Calculated properties

Calculations on Zr2CoPt3Si4 (P-4m2) with r²SCAN yield a net moment of 0.0 μB/atom.
With r²SCAN, we obtain for LiMnNiGe (F-43m) a net moment of 1.0 μB/atom.
With r²SCAN, we obtain for Fe₃Se₄ (triiron tetraselenide) (No. 80) a net moment of 0.0 μB/atom. Experimentally, Fe3Se4 (C2/m) has a saturation moment per atom of 0.1671 μB (powder, experimental value quoted from Tewari 2020).
With r²SCAN, we obtain for PtZnSr₂O₆ (No. 87) a net moment of 0.2 μB/atom.
Calculations on Mn₅Se₈ (No. 216) with r²SCAN yield a net moment of 1.5 μB/atom.
With r²SCAN, we obtain for Ir₄VY₂Si₃ (No. 115) a net moment of 0.1 μB/atom.
Calculations on Y2ReO5 (I4/m) with r²SCAN yield a net moment of 0.0 μB/atom.
With r²SCAN+U, we obtain for CrMgO₃ (No. 62) a net moment of 0.4 μB/atom.
Calculations on Ni₃TcCe₂Si₄ (No. 115) with r²SCAN yield a net moment of 0.2 μB/atom.
With r²SCAN, we obtain for Mn2Pd4Au3 (C2/m) a net moment of 0.0 μB/atom.
With r²SCAN+U, we obtain for FeSiO₃ (ferrous metasilicate) (No. 61) a net moment of 0.0 μB/atom.
Calculations on CuLa₂Ge₃ (No. 25) with r²SCAN yield a net moment of 0.1 μB/atom.